| Formula | Symmetry | System | Functional | Remark | Result | measured |
|---|---|---|---|---|---|---|
| Zr₂PdAu₃Al₂ | P3m1, No. 156 | - | r²SCAN | - | ρ_calc 10.70 g cm⁻³; mean nearest-neighbour distance 2.691 angstrom; cell parameter a 4.405 angstrom; unit-cell parameter c 8.621 angstrom; Au-site bond length averaged over the 11 nearest neighbours 2.852 angstrom | - |
| Fe₂C | I4/mcm, No. 140 | keeping the Fe₂B lattice | HSE06 | - | DOS near E_F (about ±0.2 eV) 0.277 states/eV per atom; degree of spin polarisation around E_F -15.57 %; largest atomic spin magnetic moment 3.076 Bohr magnetons | - |
| K₂HfF₄Cl₂ | C2/m, No. 12 | - | vdW-DF3-opt1 | - | average electron effective mass 3.19 m0 | - |
| Cu₄S₃O | I4̄2m, No. 121 | - | r²SCAN | - | DOS near E_F (about ±0.4 eV) 0.429 states/eV per atom; highest Γ-point phonon frequency of the simulation cell 395.0 1/cm; E_mix (ref. CuO and CuS, both P42/mmc) 62.81 meV atom⁻¹ | - |
| LiIn2AlCl6 | Fm-3m | - | r²SCAN | - | average electron effective mass 0.40 m0 | - |
| CuCd2GaSe4 | I-4 | on the lattice of CuCd2GaS4 | HSE12s | - | minimum optical phonon frequency ω_min at the Γ point (imaginary modes negative) 21.85 1/cm | - |
| Sn₄CdSeTe₄ | R3m, No. 160 | - | SevenNet-0 (machine-learned potential) | without LO-TO splitting | ω_max(Γ) 149 1/cm | - |
| MgZnO₂ | Pmmn, No. 59 | - | LDA | - | calculated minimum vertical band gap 2.937 eV | MgZnO2 (alloy, P63mc): band gap = 4.5 eV (film) |
| Hf₃Pd₂Zn | P4mm, No. 99 | - | GGA-PBEsol | - | formation enthalpy -0.50 eV/atom | - |
| Sc₂S₃ | R3̄, No. 148 | - | LDA | doubtful: it includes the strain energy of another functional's geometry | formation enthalpy -2.04 eV/atom | Sc2S3 (Fddd): formation enthalpy = -1171.5 kJ/mol (298 K) |
| Lu₂PbI₂ | R3̄m, No. 166 | -2.25% isotropic strain within the (0001) plane | optB88-vdW | - | DOS near E_F (about ±0.2 eV) 0.217 states/eV per atom; strain energy per atom 7.243 meV atom⁻¹; average in-plane normal stress (+ tensile, − compressive) -1.455 GPa | - |
| RuPt | Pmma | - | r²SCAN | - | room-temperature resistivity 22.0 micro-ohm cm | - |
| Ag₃AsS₂Te₂ | C2, No. 5 | keeping the Ag₃SbS₂Te₂ lattice | r²SCAN | - | minimum optical phonon frequency ω_min at the Γ point (imaginary modes negative) 25.07 1/cm | - |
| Ti₇Ir | Pm3̄, No. 200 | - | LDA | - | formation enthalpy -0.22 eV/atom | - |
| ZnMoN₂ | P6₃/mmc, No. 194 | -0.75% isotropic strain within the (101̄0) plane | PET-MAD-S 1.6+D3(BJ) (machine-learned potential) | - | strain energy per atom 2.088 meV atom⁻¹; average in-plane normal stress (+ tensile, − compressive) -4.623 GPa | - |
| TeO3 | R-3c | +3% uniaxial strain along [0001], other dimensions held | OFR2 | - | calculated band-gap energy 1.16 eV | unstrained TeO3 (R-3c): band gap = 3.1 eV (reanalysis of a published diffuse reflectance spectrum) |
| spinel MgIn₂O₄ | - | - | r²SCAN | - | highest Γ-point phonon frequency of the simulation cell 595.9 1/cm | - |
| rock-salt ZnO | Fm3̄m, No. 225 | +0.75% isotropic strain within the (110) plane | HSE06 | - | calculated minimum vertical band gap 3.611 eV | unstrained ZnO (P63mc): band gap = 3.2 eV (bulk) |
| LaNiGe3 | I4mm | - | optB88-vdW | - | DOS near E_F (about ±0.2 eV) 0.268 states/eV per atom | - |
| TiSn₃Se₈ | P2/m, No. 10 | +1.2% uniaxial deformation along [100] | r²SCAN | - | calculated band-gap energy 0.00 eV | - |
| K₄BeBi₂ | R3̄m, No. 166 | - | r2SCAN+SOC | - | V/N 42.4 Å³ per atom | - |
| IrRh | Pmmn | - | r²SCAN | doubtful | mean Fermi velocity ⟨v_F⟩ 4.885 10⁵ m/s | - |
| Mo4GaGeC2 | P-6m2 | - | PET-OMat-S (machine-learned potential) | - | minimum optical phonon frequency ω_min at the Γ point (imaginary modes negative) 75.92 1/cm | - |
| Ti₃ZnAl₂ | Cmmm, No. 65 | - | r²SCAN | - | V/N 15.8 Å³ per atom | - |